Simulation summary

LAK run on monoclinic CrTiCN (space group Pm, no. 6) (remark: doubtful: it includes the strain energy of another functional's geometry) finished: ΔHf = -0.85 eV per atom
DFT-LDA run on orthorhombic W2MoSi6 (space group Fmmm, no. 69) (remark: doubtful: it includes the strain energy of another functional's geometry) finished: ΔHf = -0.46 eV per atom
rSCAN run on cubic Mg2LiGe (space group F-43m, no. 216) finished: ΔHf = -0.11 eV per atom
RPBE run on trigonal Hg3Bi2 (space group P-3m1, no. 164) (remark: doubtful: it includes the strain energy of another functional's geometry) finished: ΔHf = 0.26 eV per atom
DFT (PBE) run on cubic copper(I) chloride (CuCl) (space group Fm-3m, no. 225) finished: ΔHf = -0.24 eV per atom [expt.: CuCl (F-43m): formation enthalpy = -136.4 kJ/mol (298 K)]
DFT (PBE) run on hexagonal ScGaGe (space group P63/mmc, no. 194) finished: ΔHf = -0.40 eV per atom
PET-MAD-S 1.6 (machine-learned potential) run on orthorhombic ScB3N4 (space group Imm2, no. 44) (remark: doubtful: it includes the strain energy of another functional's geometry) finished: ΔHf = -0.60 eV per atom
DFT (PBE) run on Li2ZnO2 (space group P21/c) finished: ΔHf = -1.60 eV per atom
DFT (PBEsol) run on trigonal Ti8Al2C3N3 (space group P3m1, no. 156) (remark: doubtful: it includes the strain energy of another functional's geometry) finished: ΔHf = -1.35 eV per atom
revPBE run on orthorhombic BaPb2Zr3O9 (space group Amm2, no. 38) (remark: doubtful: it includes the strain energy of another functional's geometry) finished: ΔHf = -2.60 eV per atom
DFT (PBE) run on hexagonal TaHfC2 (space group P63mc, no. 186) finished: ΔHf = -0.32 eV per atom
MACE-MPA-0 (machine-learned potential) run on rhombohedral ordered HgS0.6Se0.4 (space group R3m, no. 160) finished: ΔHf = -0.16 eV per atom
PET-OMAD-S (machine-learned potential) run on GaScInN3 (space group Imm2) finished: ΔHf = -0.64 eV per atom
r2SCAN+rVV10 run on tetragonal CdSn3Zn2O6 (space group P4mm, no. 99) finished: ΔHf = -1.20 eV per atom
PBE+U run on tetragonal EuNi10P2 (space group P4/nmm, no. 129) finished: ΔHf = -0.29 eV per atom
PBE+D3(BJ)+SOC run on orthorhombic ordered In0.5Ga0.5P (space group Pmc21, no. 26) (remark: doubtful: it includes the strain energy of another functional's geometry) finished: ΔHf = -0.27 eV per atom
DFT (PBE) run on tetragonal HfGeN2 (space group P4/nmm, no. 129) finished: ΔHf = -0.64 eV per atom
DFT (PBE) run on monoclinic RhTa3O8 (space group P2/m, no. 10) finished: ΔHf = -2.27 eV per atom
DFT (PBE) run on monoclinic Zr2TiMoSi8 (space group P2, no. 3) finished: ΔHf = -0.51 eV per atom
DFT-LDA run on Cd4HgSe5 (space group P63mc) finished: ΔHf = -0.46 eV per atom
DFT (PBE) run on Ga3Al2P2Sb3 (space group R3m) finished: ΔHf = -0.26 eV per atom
MACE-MPA-0+D3(BJ) (machine-learned potential) run on trigonal ordered CdSe0.5Te0.5 (space group P3m1, no. 156) finished: ΔHf = -0.45 eV per atom
SCAN run on monoclinic PbWSe4 (space group P2/m, no. 10) (remark: doubtful: it includes the strain energy of another functional's geometry) finished: ΔHf = -0.18 eV per atom
DFT (PBEsol) run on tetragonal cadmium gallate (CdGa2O4) (space group I-4, no. 82) finished: ΔHf = -1.63 eV per atom [expt.: CdGa2O4 (Fd-3m): formation enthalpy = -1356 kJ/mol (298 K, Kubaschewski's thermochemical tables)]